DFT results

Rb₂Ga₂Br₅Cl [P1, no. 1]; PET-OMat-S (machine-learned potential); V/N 39.6 Å³/atom
Cr₂Ta₂C₃ [C2/m, no. 12], (010) in-plane biaxial strain of +3%; MS-PBEl; N(E) within ~0.2 eV of EF 0.470 states/eV per atom
Ti₄Cu [I4/m, no. 87]; AM05; N(E) within ~0.2 eV of EF 1.564 states/eV per atom
Hf₂SnTe₃H₆ [Cm, no. 8]; r²SCAN; N(E) within ~0.4 eV of EF 0.335 states/eV per atom
In2Se [R-3m], on the lattice of In2S; PBEsol; N(E) within ~0.2 eV of EF 0.345 states/eV per atom
Cs2PdF6 [P-3m1]; vdW-DF2; formation energy from the elements -2.43 eV atom⁻¹
Nb, (001) in-plane biaxial strain of +1%; SG4; V/N 17.6 Å³/atom; vs experimental value: unstrained Nb (Im-3m): volume 18.07 Å³/atom (diffraction)
CSi₉ [I-4, no. 82]; MS1; V/N 17.7 Å³/atom
In6N3PAs2 [P31m]; PBEsol; B0 80 GPa
Sc2CuAg [P4/mmm]; PBEsol; formation energy from the elements -0.28 eV atom⁻¹
AgSb2 [P-3m1], on the lattice of CdSb2; r²SCAN; resistivity–mean free path product in the basal plane 12.59 10⁻¹⁶ Ω m²; ρλ along the c-axis 15.19 10⁻¹⁶ Ω m²
Pd₂AgAu [P2/m, no. 10]; RPA@r2SCAN; mixing energy relative to PdAg and PdAu in the R-3m structure -7.351 meV per atom
clausthalite (PbSe), -1.2% uniaxial deformation along [111]; LDA; V/N 27.4 Å³/atom; vs experimental value: unstrained PbSe (Fm-3m): volume 28.67 Å³/atom (298 K, diffraction)
MnGaSi [I4/mmm, no. 139]; PBEsol (remark: without LO-TO splitting); highest Γ-point phonon frequency 462 cm^-1
Ba2CdAl2O6 [C2/m]; HISS; V/N 15.5 Å³/atom
ZnLi₃ [I4/mmm, no. 139], using the ZnAl₃ cell parameters; OFR2; N(E) within ~0.2 eV of EF 0.384 states/eV per atom; mean Fermi velocity ⟨vF⟩ 8.403 10⁵ m/s
15R-SiC, -1.6% uniaxial deformation along [11-20]; non-SCC DFTB (tight binding) (remark: without LO-TO splitting); highest Γ-point phonon frequency 833 cm^-1; vs experimental value: unstrained SiC (15R, R3m): highest zone-centre phonon 965 cm⁻¹ (Raman)
AlSiP [P3m1, no. 156], (0001) in-plane biaxial strain of -4.5%; r²SCAN; calculated minimum vertical band gap 2.269 eV
Mg3ZnGa2Al3 [P-62m]; r²SCAN; theoretical density 3.699 g/cm3; mean nearest-neighbor separation 2.663 Å; lattice constant a 6.815 Å; average distance from the Zn site to its 9 nearest neighbors 2.663 Å
GaBP2 [P-4m2], +1.6% uniaxial strain along [100], other dimensions held; evGW@r2SCAN; calculated minimum vertical band gap 1.612 eV
Sn2AsSe [R-3m]; optB86b-vdW; formation energy from the elements -0.26 eV atom⁻¹
AgGeP [R3m, no. 160], using the AuGeP cell parameters; HSE06; calculated band-gap energy 1.24 eV
PbCdSn₂Se₄ [Pmmm, no. 47], under +3.38% shear between [100] and [010]; LDA; strain energy per atom 1.421 meV per atom; shear stress component 0.567 GPa
Zr₂SSeTe₂ [P3m1, no. 156], -0.5% uniaxial deformation along [11-20]; vdW-DF3-opt2; N(E) within ~0.2 eV of EF 0.267 states/eV per atom; strain energy per atom 0.207 meV per atom; longitudinal stress in uniaxial tension (+) or compression (−) -0.392 GPa